First-principles data

Compound  Symmetry  Case  lab value  Functional  Remark  Result
GdPt  Pnma  -  formation enthalpy -218.6 kJ/mol (powder, direct synthesis calorimetry)  vdW-DF2  -  formation energy per atom -1.42 eV/atom
monoclinic ThC2  -  -  volume 14.69 Å³/atom (diffraction)  r²SCAN  -  average volume per atom 15.7 Å³ per atom
MnNb2O6  Pbcn  -  -  PBE0  -  formation energy per atom -2.66 eV/atom
powellite (MoCaO4)  -  -  a = 5.226, c = 11.43 Å (scheelite, 298 K, X-ray diffraction)  PBE+D3  -  a-axis length 5.235 angstrom; lattice parameter c 11.433 angstrom
orthorhombic NaInTe2O6  Pbca  -  -  HSE06+D3  -  formation energy per atom -1.37 eV/atom
KSbSe2  P-1  -  -  r²SCAN  -  formation energy per atom -0.82 eV/atom
tetragonal CuBaTeF  P4/nmm  -  a = 4.43, c = 9.371 Å (cell quoted from ICSD entry 245624)  r2SCAN0  -  a-axis length 4.423 angstrom; lattice parameter c 9.420 angstrom
rock-salt CrN  Fm-3m  -  Young's modulus 400 GPa (B1-NaCl); CrN (Fm-3m): Poisson's ratio 0.22 (film)  BEEF-vdW  -  isotropic modulus of rigidity 156 GPa; tensile modulus (isotropic) 383 GPa; ν_iso 0.225
orthorhombic Cu3PS4  Pmn2_1  single point on the r2SCAN geometry  -  r2SCAN with spin-orbit coupling  -  calculated VBM–CBM gap 1.39 eV
B1 MgO  -  -  volume 9.35 Å³/atom (300 K, diffraction)  HSE  -  average volume per atom 9.3 Å³ per atom
monoclinic Nb2Cs3AsSe11  Cc  -  -  revPBE  -  formation energy per atom -0.75 eV/atom
skutterudite RhAs3  -  -  -  r2SCANh  -  single-crystal elastic constant C33 261 GPa; single-crystal elastic constant C44 84.6 GPa; single-crystal elastic constant C66 84.6 GPa
VNaSi2O6 pyroxene  -  -  -  rev-vdW-DF2  -  V spin moment 1.48 Bohr magnetons
CoP2  P21/c  -  a = 5.55, b = 5.54, c = 5.61 Å (powder, on the paper's own axes)  vdW-DF3-opt2  -  a-axis length 5.527 angstrom; cell length b 5.529 angstrom; lattice parameter c 5.598 angstrom; β 114.48 °
antiferroelectric orthorhombic NbNaO3  Pbcm  single point on the r2SCAN geometry  band gap 3.45 eV (orthorhombic perovskite)  r2SCAN with its own U and V  -  calculated VBM–CBM gap 3.86 eV
rhombohedral TbRbSe2  R-3m  -  a = 4.22, c = 23.631 Å (153 K, X-ray diffraction)  r2SCAN+D4  -  a-axis length 4.221 angstrom; lattice parameter c 23.764 angstrom
KSb5S8  Pc  -  -  rVV10  -  average volume per atom 26.7 Å³ per atom
Ruddlesden-Popper TiSr2O4  I4/mmm  -  a = 3.876, c = 12.561 Å (tetragonal layered perovskite, powder, from SrCO3 + TiO(OH)2, annealed 1100 C, X-ray diffraction)  revPBE  -  a-axis length 3.950 angstrom; lattice parameter c 12.741 angstrom
triclinic MoZnO4  P-1  -  -  r²SCAN  -  atomization energy per atom 5.06 eV/atom
orthorhombic FeTmO3  -  structure relaxed with r2SCAN+D3  -  HSE  on the structure from r²SCAN+D3  high-frequency dielectric constant ε∞ 4.94
C15 V2Hf  Fd-3m  -  -  vdW-DF3-opt2  -  V spin moment 0.00 Bohr magnetons
monoclinic OsGe2  C2/m  -  -  vdW-DF2  -  formation energy per atom 0.14 eV/atom
half-Heusler BiPdEr  -  -  -  vdW-DF3-opt2  -  bulk modulus B 88 GPa
BaSnS2  P21/c  on the r2SCAN+rVV10 structure  band gap 2.4 eV (monoclinic)  PBE0  -  calculated minimum direct band gap 3.20 eV
titanite (TiCaSiO5)  C2/c  -  bulk modulus 131.4 GPa (titanite structure, A2/a, isothermal, high-pressure phase, fit to data above 3.6 GPa, K' fixed at 4, high-pressure X-ray diffraction)  rVV10  -  bulk modulus B 127 GPa
antifluorite Mg2Si  -  -  zone-centre TO phonon 267 cm⁻¹ (fluorite, infrared-active F1u mode)  PBE0  -  long-wavelength transverse optical (TO) phonon frequency 283 1/cm
spinel CdFe2O4  Fd-3m  -  formation enthalpy -1.584 eV/atom  HSE  -  formation energy per atom -1.55 eV/atom
L10 FePt  P4/mmm  -  a = 2.72, c = 3.72 Å (tetragonal, primitive tetragonal cell, X-ray powder diffraction)  rVV10  -  a-axis length 2.753 angstrom; lattice parameter c 3.787 angstrom
cubic EuB6  Pm-3m  -  bulk modulus 167 GPa (single crystal, 200 K, ultrasonic)  BEEF-vdW  -  bulk modulus B 150 GPa
rhombohedral BiSbTeSe2  R3m  -  BiSbTeSe2 (alloy, R-3m): band gap 0.16 eV (300 K, onset of infrared transmittance)  HSE06+D3  -  calculated VBM–CBM gap 0.52 eV
orthorhombic AlSmO3  -  -  formation enthalpy -1790 kJ/mol, or -3.7104 eV/atom (perovskite, 298 K)  revTPSS  -  formation energy per atom -3.38 eV/atom
RbSc(SeO3)2  P63mc  -  volume 16.57 Å³/atom (298 K, diffraction)  LAK  -  average volume per atom 16.7 Å³ per atom